Computed values

PBE run on Rb3LaBr6 in R-3c finished: D_calc = 3.26 g/cm^3, signed distance to the hull of all other phases (positive above) = 9 meV atom⁻¹, energy of cohesion = 3.38 eV atom⁻¹
BEEF-vdW run on TlCrSe2 in P63/mmc, No. 194 finished: D_calc = 6.97 g/cm^3, total density of states (TDOS) at EF = 0.15 per eV per atom
r2SCAN run on TiNbAl6 in P4/mmm, No. 123 finished: bulk modulus = 126 GPa, shear modulus μ = 108 GPa, Young's modulus = 251 GPa
r2SCAN+rVV10, from the Fermi surface run on TaBS in P-3m1, No. 164 finished: average plasma frequency ωp = 2.98 eV
HSE06 run on NaYMgF6 in P3, No. 143 finished: calculated minimum direct band gap = 9.67 eV
r2SCAN+rVV10 run on Ca3AlAs3 in Pnma, No. 62 finished: volume = 24 Å3/atom
an optimally tuned hybrid (PBE-based, with a spin-orbit correction) run on MgBe2As2 in P-3m1, No. 164 finished: offset of the lowest direct gap above the band gap, calculated with the optimally tuned hybrid = 2.21 eV
r2SCAN run on Li3GaSn2 in I41/amd, No. 141 finished: D_calc = 4.81 g/cm^3, signed distance to the hull of all other phases (positive above) = 26 meV atom⁻¹, energy of cohesion = 2.69 eV atom⁻¹, total density of states (TDOS) at EF = 0.24 per eV per atom
HSE06 run on Li2ZnTiO4 in Pmn21, No. 31 finished: calculated minimum direct band gap = 6.13 eV
r2SCAN run on jalpaite Ag3CuS2 finished: formation energy = -0.1 eV atom⁻¹
r2SCAN+U run on FeSbO4 in P2/c, No. 13 finished: magnetization M = 0.0 Bohr magnetons per atom
r2SCAN run on HgZn3 in R-3m finished: volume = 17 Å3/atom
HSEsol run on RbAgBrCl2 in I4/m, No. 87 finished: magnetization M = 0.1 Bohr magnetons per atom
r2SCAN run on BaGa2O4 in I-4, No. 82 finished: magnetization M = 0.0 Bohr magnetons per atom
r2SCAN run on Zr3Nb2Ge3B in P63/mcm, No. 193 finished: formation energy = -0.9 eV atom⁻¹
r2SCAN run on AgMnTe2 in Pna21 finished: magnetization M = 1.0 Bohr magnetons per atom
r2SCAN run on GdYb4O5 in I4/m, No. 87 finished: largest site-resolved magnetic moment = 6.92 μ_B, spontaneous magnetization = 0.00 T, spin polarization ratio at the Fermi energy (absolute value) = 0.0 %, E(lowest non-FM order) − E(FM) = -6.7 meV per magnetic atom
r2SCAN run on NiCr2S4 in I41md, No. 109 finished: D_calc = 4.04 g/cm^3, signed distance to the hull of all other phases (positive above) = -22 meV atom⁻¹, energy of cohesion = 4.25 eV atom⁻¹
r2SCAN+D3 run on Cd2(OH)4·3H2O in C2, No. 5 finished: volume = 9 Å3/atom
r2SCAN+rVV10 run on Cs2LiScBr6 in P-3m1, No. 164 finished: D_calc = 4.18 g/cm^3, signed distance to the hull of all other phases (positive above) = -20 meV atom⁻¹, energy of cohesion = 3.66 eV atom⁻¹
HSE06 run on LiAcF4 in I41/a, No. 88 finished: calculated minimum direct band gap = 9.32 eV
r2SCAN+U with independent particles and HSE06's gap, where absorption reaches 1 per μm run on Ba2Ni3F12 in P-1, No. 2, gap: HSE06, wavelength: 589, thickness: 500 (remark: by direct transitions alone, 0.08 eV above the indirect gap) finished: optical absorption edge taken at α = 1 μm⁻¹ = 1.56 eV
r2SCAN run on Bi2CoTcO6 in R3, No. 146 finished: calculated band gap = 1.1 eV
r2SCAN+rVV10 run on TiFe3P in P4/nmm, No. 129 (remark: the magnetic order is undecided) finished: largest site-resolved magnetic moment = 2.88 μ_B, spontaneous magnetization = 1.42 T, spin polarization ratio at the Fermi energy (absolute value) = 16 %, E(lowest non-FM order) − E(FM) = 3 meV per magnetic atom
r2SCAN+D4 run on SBrCl3 in I-43m, No. 217 finished: magnetization M = 0.0 Bohr magnetons per atom
HSEsol run on BaCaMgTe3 in Cmcm, No. 63 finished: calculated band gap = 2.1 eV
G0W0 from r2SCAN run on NaCaSb in F-43m, No. 216, start: r²SCAN finished: min. Eg^dir (G0W0, r2SCAN start) = 2.97 eV, Eg,dir − Eg (G0W0 on r2SCAN) = 0.24 eV
an optimally tuned hybrid (PBE-based) run on Al2Si4O11 in P1, No. 1 finished: offset of the lowest direct gap above the band gap, calculated with the optimally tuned hybrid = 0.00 eV, SR exact-exchange weight from optimal tuning = 39.5 %, WF spread Ω for the orbital used to tune the hybrid = 0.78 Å²
r2SCANh run on CuScS2 in I-42d, No. 122 finished: calculated minimum direct band gap = 2.23 eV, D_calc = 3.42 g/cm^3, signed distance to the hull of all other phases (positive above) = 158 meV atom⁻¹; vs observed: CuScS2 (P3m1): smallest direct gap 2.3 eV (optical absorption)
HSE06 run on Tl2CdF4 in I4/mmm, No. 139 finished: calculated band gap = 4.8 eV
r2SCAN+D4 run on NH4SF3 in P1, No. 1 finished: magnetization M = 0.0 Bohr magnetons per atom
r2SCAN run on inverse spinel NiFe2O4 in Imma, No. 74 finished: formation energy = -1.6 eV atom⁻¹; vs observed: NiFe2O4 (Fd-3m): formation enthalpy -1081.1 kJ/mol